{"formula": "Cd₃Pt₄In", "sg": "I4/mmm, No. 139", "xc": "BEEF-vdW", "density of electronic states g(E) within roughly 0.2 eV on either side of the Fermi level [states/eV per atom]": 0.281}
{"formula": "Mg₅TiGa₂", "sg": "C222, No. 21", "xc": "SOGGA", "density of electronic states g(E) within roughly 0.2 eV on either side of the Fermi level [states/eV per atom]": 0.678, "spin polarization near EF [%]": 14.49, "largest atomic spin magnetic moment [μB]": 0.620}
{"formula": "CoPt₃Al₄", "sg": "R3, No. 146", "case": "at 3 GPa", "xc": "DFT (r2SCAN)", "density of electronic states g(E) within roughly 0.2 eV on either side of the Fermi level [states/eV per atom]": 0.576}
{"formula": "Hf₃ZrN₂S₂", "sg": "P3m1, No. 156", "xc": "DFT (PBEsol)", "density of electronic states g(E) within roughly 0.2 eV on either side of the Fermi level [states/eV per atom]": 0.392, "polycrystalline shear modulus in the Voigt-Reuss-Hill approximation [GPa]": 107.9, "E_Hill [GPa]": 273.4, "elastic stiffness coefficient c11 [GPa]": 304.3, "elastic stiffness coefficient c12 [GPa]": 120.2, "elastic stiffness coefficient c13 [GPa]": 148.1}
{"formula": "CaMgAl", "sg": "Imma", "xc": "DFT (r2SCAN)", "density of electronic states g(E) within roughly 0.2 eV on either side of the Fermi level [states/eV per atom]": 0.536, "direction-averaged Drude plasma frequency [eV]": 5.261, "ρ × λ (directional average) [10⁻¹⁶ Ω m²]": 13.15}
{"formula": "PbS₂ (lead(IV) sulfide)", "sg": "P6₃mc, No. 186", "xc": "DFT (LDA)", "density of electronic states g(E) within roughly 0.2 eV on either side of the Fermi level [states/eV per atom]": 0.172}
{"formula": "ZrTiNbN₃", "sg": "P3m1, No. 156", "xc": "HSE12s", "density of electronic states g(E) within roughly 0.2 eV on either side of the Fermi level [states/eV per atom]": 0.318}
{"formula": "NbNi₂", "sg": "Cmcm, No. 63", "xc": "hybrid DFT (HSE06)", "remark": "doubtful", "density of electronic states g(E) within roughly 0.2 eV on either side of the Fermi level [states/eV per atom]": 0.347, "polycrystalline shear modulus in the Voigt-Reuss-Hill approximation [GPa]": 82.41, "E_Hill [GPa]": 219.9, "Poisson's ratio νH in the Hill approximation": 0.334, "longitudinal sound speed in the polycrystalline material [km/s]": 6.048, "shear sound speed (polycrystalline) [km/s]": 3.019}
{"formula": "ordered Sn₀.₅Ge₀.₁₂₅Si₀.₃₇₅", "sg": "R3m, No. 160", "xc": "optB86b-vdW", "remark": "doubtful", "density of electronic states g(E) within roughly 0.2 eV on either side of the Fermi level [states/eV per atom]": 0.211}
{"formula": "Ti₃Cu₄", "sg": "I4/mmm, No. 139", "xc": "r2SCAN+D3(BJ)-ATM", "density of electronic states g(E) within roughly 0.2 eV on either side of the Fermi level [states/eV per atom]": 0.399, "spin polarization near EF [%]": -5.53, "largest atomic spin magnetic moment [μB]": 0.389, "experiment": "ordered moment = 0.17 μB (single crystal, for Ti, 5 K, single-crystal neutron diffraction)"}
{"formula": "AlZr3", "sg": "P-6m2", "case": "on the lattice of MgZr3", "xc": "MS-PBEl", "density of electronic states g(E) within roughly 0.2 eV on either side of the Fermi level [states/eV per atom]": 1.198, "mean carrier speed at the Fermi energy [10⁵ m/s]": 2.551}
{"formula": "RhSn₂", "sg": "Fm3̄m, No. 225", "case": "-1% biaxial strain in the (001) plane", "xc": "rev-vdW-DF2", "density of electronic states g(E) within roughly 0.2 eV on either side of the Fermi level [states/eV per atom]": 0.432, "mean carrier speed at the Fermi energy [10⁵ m/s]": 7.643, "strain energy [meV/atom]": 2.057, "average in-plane stress (σxx + σyy)/2 (tensile > 0) [GPa]": -1.419}